formula; symmetry; system; theory; remark; result; experiment
Co4Mn4N16PSi7; P1; -; DFT (r2SCAN); -; E_f -0.80 eV/atom; -
Au2VSb; Pmma; -; r2SCAN+rVV10; -; calculated energy gap 0.00 eV; -
BiSbSe3; P21/m; -; hybrid DFT (HSE06); -; calculated energy gap 0.75 eV; -
BaGe2; P-3m1; (10-11) surface; DFT (r2SCAN); -; specific surface energy 0.57 J m⁻²; -
Al3Sb3Si4; Pm; -; r2SCAN+rVV10; -; net magnetization 0.00 Bohr magnetons per atom; -
FeIn4MgO8; P222_1; -; r2SCAN+U; -; calculated energy gap 0.00 eV; -
La3Mn2N6; I4/mmm; -; DFT (r2SCAN); -; magnetization μ_0M (r2SCAN) 0.00 T; -
NiSi4Zr4; C2/m; -; DFT (r2SCAN); -; B_0 157 GPa; -
CuO3Zn2; P6_3/mmc; -; DFT (r2SCAN); the magnetic order is undecided; "highest magnetic moment on any atom 0.65 μB; volume magnetization μ_0M 0.17 T; abs((N_↑ − N_↓)/(N_↑ + N_↓)) at E_F 100 %; energy gain of the FM state over the most stable alternative spin configuration 1 meV per magnetic atom"; -
Ni5ZrO4(BO3)2; Pmc21; -; hybrid DFT (HSE06); -; "E (HSE06) 185 GPa; shear elastic modulus 70.3 GPa; K_HSE06 165 GPa"; -
BaFe4O7; P63/m; -; r2SCAN+U; -; V/N 13.3 Å³/atom; volume 13.27 Å³/atom (diffraction)
MnO3Po; R-3; -; r2SCAN+U; -; "shear elastic modulus 32 GPa; modulus of elasticity in tension 82 GPa"; -
Br3CK4NO; Pnma; -; SCAN; -; net magnetization 0.00 Bohr magnetons per atom; -
PtSnSe4; P2/m; no spin; r2SCAN+rVV10; -; "volumetric mass density 7.34 g/cm3; cohesive energy 3.86 eV/atom"; -
K3S6Sc2Tl; C2/m; (1 0 -1) surface; DFT (r2SCAN); -; specific surface energy 0.30 J m⁻²; -
Zr2RuO6; Pmn21; -; DFT (r2SCAN); -; "highest magnetic moment on any atom 1.00 μB; volume magnetization μ_0M 0.00 T; abs((N_↑ − N_↓)/(N_↑ + N_↓)) at E_F 0.00 %"; -
GeO2; Pnma; -; hybrid DFT (HSE06); -; calculated energy gap 4.20 eV; GeO2 (rutile, P42/mnm): optical gap 5.35 eV (direct-allowed transition)
CoCrF7; I-4; -; r2SCAN+U+rVV10; -; "shear elastic modulus 32 GPa; modulus of elasticity in tension 79 GPa"; -
LaO24Ti15; R-3; -; r2SCAN+U; -; V/N 11.4 Å³/atom; -
Li7Mn9O32Rh7; R3m; element: Li; r2SCAN+U; -; "volume occupied by the most loosely bound lithium atom 0.6 Å³; change in total magnetic moment of the cell on removing one Li atom -1 μB"; -
Fe2KS3; Cmcm; -; r2SCAN+rVV10; -; B_0 25 GPa; -
O6V2Zr; P2_1/c; -; r2SCAN+U; -; calculated energy gap 1.07 eV; -
PtTaTe3; C2/m; -; r2SCAN+rVV10; -; E_f -0.29 eV/atom; -
MgP2Sr2; Cmc2_1; -; r2SCAN+rVV10; -; net magnetization 0.00 Bohr magnetons per atom; -